Computed values

TASK run on Ag3 Co12 Pd1 (space group No. 187), in the unit cell of Co₁₂Cu₃Pd finished: electronic density of states near the Fermi level (within about 0.4 eV) = 0.721 states/eV per atom, spin polarization P close to the Fermi level = -70.32 %, largest local spin magnetic moment μ_spin = 1.819 μB
PET-OMat-S (machine-learned potential) run on Ge2 Ni1 Sr1 (space group No. 63), -2.4% isotropic strain within the (010) plane finished: cell volume per atom = 19.6 Å3/atom
GGA-PBEsol run on AlCu7 (space group P2/m) finished: density = 8.350 g cm⁻³, mean distance to the closest neighbouring atom = 2.525 Å, lattice parameter a = 4.364 Å, length of lattice vector b = 2.597 Å, unit-cell edge length c = 8.439 Å, lattice angle β of the conventional cell = 101.2 deg
HSE run on VSn3S4Te4 (space group C2) finished: largest local spin magnetic moment μ_spin = 1.684 μB
HSE run on Mo2 O8 Zr1 (space group No. 164), pressure: 1.5 GPa finished: calculated band-gap energy = 4.50 eV
GGA-PBEsol run on Cl6 K2 Pu1 (space group No. 164) finished: elastic stiffness coefficient c11 = 28.74 GPa, elastic stiffness coefficient c12 = 10.40 GPa, elastic stiffness coefficient c13 = 6.45 GPa, elastic stiffness coefficient c33 = 18.97 GPa, elastic stiffness coefficient c44 = -3.69 GPa, largest local spin magnetic moment μ_spin = 3.944 μB
TPSS run on Al1 Fe2 Ta1 (space group No. 123), in the unit cell of VFe₂Al finished: electronic density of states near the Fermi level (within about 0.2 eV) = 0.319 states/eV per atom, avg. Fermi velocity v_F = 2.824 10⁵ m/s
PBEsol+DMFT run on Cr1 S4 Se2 V2 (space group No. 156) finished: highest long-lived on-site d-electron moment in the paramagnetic (PM) phase = 0.475 μB, max. d-shell μ_inst = 2.024 μB, quasiparticle mass enhancement = 1.482
BEEF-vdW run on Ge3 Ru4 V1 (space group No. 139) finished: magnetization M = 0.10 μ_B/atom
GGA-PBEsol run on Ag1 Au2 Sc3 (space group No. 123) finished: ΔE_f = -0.66 eV atom⁻¹
DFT-LDA run on As1 Ga1 P2 Sb2 (space group No. 107) finished: cell volume per atom = 21.3 Å3/atom
r²SCAN run on P1 Ta1 (space group No. 109) finished: lattice parameter a = 3.323 Å, unit-cell edge length c = 11.42 Å, density = 11.16 g cm⁻³, mean distance to the closest neighbouring atom = 2.527 Å, shortest distance between tantalum and a neighbouring atom = 2.527 Å; vs experimental value: a = 3.319, c = 11.341 Å (NbAs type), density = 11.1 g/cm³
r²SCAN run on As4 Nb3 Se4 Ta1 (space group No. 5), pressure: 5 GPa finished: lattice parameter a = 6.183 Å, length of lattice vector b = 12.18 Å, unit-cell edge length c = 6.182 Å, density = 8.143 g cm⁻³, mean distance to the closest neighbouring atom = 2.603 Å, minimum distance from Nb to its nearest neighbors = 2.652 Å
MACE-MPA-0 (machine-learned potential) run on RhRu7 (space group Fm-3m) finished: cell volume per atom = 14.0 Å3/atom
r²SCAN run on HfGe3O8 (space group Cc) finished: energy difference ΔE with respect to the P2 ordered configuration = 7.092 meV/atom
HSE run on B1 Cu1 S1 Se1 (space group No. 9), pressure: 8 GPa finished: longest Se–X distance (X = first-shell neighbor) = 2.040 Å, volume strain ε_V = -6.361 %
SevenNet-0 (machine-learned potential) run on Cl4 F1 K2 V1 (space group No. 123) finished: cell volume per atom = 27.6 Å3/atom
TPSS run on C₂₀H₁₆ (space group No. 2) (remark: doubtful) finished: average electron effective mass = 5.77 m_e
r²SCAN+D3(BJ) run on C5H5NO3S (space group P21/c), at 4 GPa finished: average electron effective mass = 1.70 m_e
r²SCAN+D3(BJ) run on ZrSeTe (space group P21/m) finished: ΔE_f = -1.31 eV atom⁻¹
r²SCAN run on Co2Ni3PtGe6 (space group Pm), on the lattice of Co2Ni3PtSi6 finished: electronic density of states near the Fermi level (within about 0.4 eV) = 0.263 states/eV per atom
GGA-PBEsol run on Ti2MnRh2NiGa2 (space group P-4m2) finished: lowest Γ-point phonon frequency excluding acoustic modes (imaginary reported as negative) = 124.5 1/cm
PBEsol+SOC run on Co1 O6 Pb2 Sb1 (space group No. 225) (remark: doubtful: the cells may be in different spin or electronic states, so their differences needn't come from the stated change) finished: magnetization M = 0.38 μ_B/atom
r²SCAN run on Cl6 K2 Li1 Ti1 (space group No. 164) finished: largest local spin magnetic moment μ_spin = 0.857 μB
HSE06+D3 run on C₁₈H₁₆O₄S₂ (space group No. 14) finished: calculated band-gap energy = 3.54 eV
r²SCAN+D3(BJ) run on Sc4 Se3 Te3 (space group No. 166) finished: calculated band-gap energy = 0.59 eV
GGA-PBEsol run on TaHf6 (space group I4/mmm) (remark: without LO-TO splitting) finished: maximum zone-center phonon frequency (no LO-TO splitting) = 151 1/cm
WC run on C2 Mo1 Ti2 (space group No. 187) finished: electronic density of states near the Fermi level (within about 0.2 eV) = 0.440 states/eV per atom
vdW-DF run on Au2 Pb3 (space group No. 194) finished: electronic density of states near the Fermi level (within about 0.2 eV) = 0.542 states/eV per atom
rev-vdW-DF2 run on Hf1 S6 Se2 Sn3 (space group No. 156), +3% isotropic strain within the (10-10) plane finished: cell volume per atom = 24.9 Å3/atom
r²SCAN+D3(BJ) run on Hf2 Se10 Sn3 (space group No. 164) finished: average electron effective mass = 0.40 m_e
MACE-MPA-0 (machine-learned potential) run on cubic antiperovskite Sr₃SiO finished: cell volume per atom = 25.7 Å3/atom; vs experimental value: Sr3SiO (Pnma): volume = 25.54 Å³/atom (diffraction)